{"formula": "orthorhombic AgCNS", "sg": "Pnnm", "xc": "HSE12", "calculated widest gap near the Fermi level [eV]": 3.826, "calculated gap between filled and empty levels [eV]": 3.826, "experiment": "AgCNS (C2/c): band gap = 3.4 eV (powder, nanostructure, diffuse reflectance)"}
{"formula": "ordered SnS1.5Te0.5", "case": "Sb_{S} center (site 2 of 3) in a sheet, sublattice concentration 1/18", "xc": "r²SCAN+SOC", "calculated widest gap near the Fermi level [eV]": 0.245, "calculated gap between filled and empty levels [eV]": 0.000}
{"formula": "cubic sodium lutetium ruthenium hydride NaLuRuH6", "sg": "No. 216", "case": "Y_{Lu} center, sublattice concentration 1/4", "xc": "mBJ", "calculated widest gap near the Fermi level [eV]": 3.328, "calculated gap between filled and empty levels [eV]": 3.328}
{"formula": "tetragonal hafnia", "case": "Er_{Hf} center, sublattice concentration 1/8", "xc": "HSE06", "calculated widest gap near the Fermi level [eV]": 3.767, "calculated gap between filled and empty levels [eV]": 1.468, "net spin moment of the cell [μB]": 4, "largest spin moment on one atom [μB]": 3.507, "experiment": "undoped HfO2 (phase not stated): band gap = 5.8 eV (approximate)"}
{"formula": "Mg2V2O7", "sg": "C2/c", "xc": "PBEsol", "calculated widest gap near the Fermi level [eV]": 3.114, "calculated gap between filled and empty levels [eV]": 3.114}
{"formula": "orthorhombic ordered Sn0.125Si0.875C", "sg": "No. 42", "case": "Ge_{Si} center (site 1 of 3), sublattice concentration 1/14", "xc": "HSE06", "calculated widest gap near the Fermi level [eV]": 2.124, "calculated gap between filled and empty levels [eV]": 2.124}
{"formula": "monoclinic lutetium zinc oxide Lu2ZnO4", "sg": "No. 12", "case": "neutral V_{O} center (site 2 of 4), 28-atom supercell", "xc": "HSE06", "calculated widest gap near the Fermi level [eV]": 2.759, "calculated gap between filled and empty levels [eV]": 2.759}
{"formula": "tetragonal Al8NP7", "sg": "No. 115", "case": "neutral V_{Al} center (next to 4 P), 64-atom supercell", "xc": "LDA", "calculated widest gap near the Fermi level [eV]": 0.456, "calculated gap between filled and empty levels [eV]": 0.000}
{"formula": "trigonal strontium bismuth oxide SrBi2O6", "sg": "No. 162", "xc": "HSE06", "calculated widest gap near the Fermi level [eV]": 2.759, "calculated gap between filled and empty levels [eV]": 2.759, "experiment": "optical gap = 1.93 eV (diffuse reflectance)"}
{"formula": "MgSnAt4", "case": "neutral Sn vacancy in a sheet, 36-atom cell", "xc": "PBEsol", "calculated widest gap near the Fermi level [eV]": 1.771, "calculated gap between filled and empty levels [eV]": 0.000}
{"formula": "triclinic lithium chloride LiCl2", "sg": "No. 2", "case": "Na_{Li} center, sublattice concentration 1/8", "xc": "HSE06", "remark": "doubtful: it relaxed to a cell whose proportions differ from the given one's by over 8%", "calculated widest gap near the Fermi level [eV]": 4.190, "calculated gap between filled and empty levels [eV]": 4.190}
{"formula": "Ge2As2Te5", "sg": "P-3m1", "case": "Zr substituting for Te (next to 3 As), 1 in 20", "xc": "PBE0-1/3", "remark": "doubtful", "calculated widest gap near the Fermi level [eV]": 0.810, "calculated gap between filled and empty levels [eV]": 0.810}
{"formula": "In7P2Sb5", "sg": "P1", "case": "neutral Sb vacancy (site 4 of 5), 28-atom cell", "xc": "HSE06", "calculated widest gap near the Fermi level [eV]": 0.282, "calculated gap between filled and empty levels [eV]": 0.000}
{"formula": "hexagonal RbCdCO3F", "sg": "No. 188", "xc": "M06-SX", "calculated widest gap near the Fermi level [eV]": 5.385, "calculated gap between filled and empty levels [eV]": 5.385, "experiment": "band gap = 5.05 eV (powder, 295 K, UV-vis diffuse reflectance)"}
{"formula": "FeSi2", "sg": "Cmce", "xc": "HSE06", "calculated widest gap near the Fermi level [eV]": 1.648, "calculated gap between filled and empty levels [eV]": 1.648, "experiment": "band gap = 0.85 eV (β, direct)"}
{"formula": "rhombohedral silver aluminium sulfide", "sg": "No. 166", "case": "Cu_{Ag} center, 7.69% Cu doping", "xc": "HSE06", "calculated widest gap near the Fermi level [eV]": 2.677, "calculated gap between filled and empty levels [eV]": 2.677, "experiment": "undoped AgAlS2 (I-42d): band gap = 3.13 eV (single crystal, room-temperature gap)"}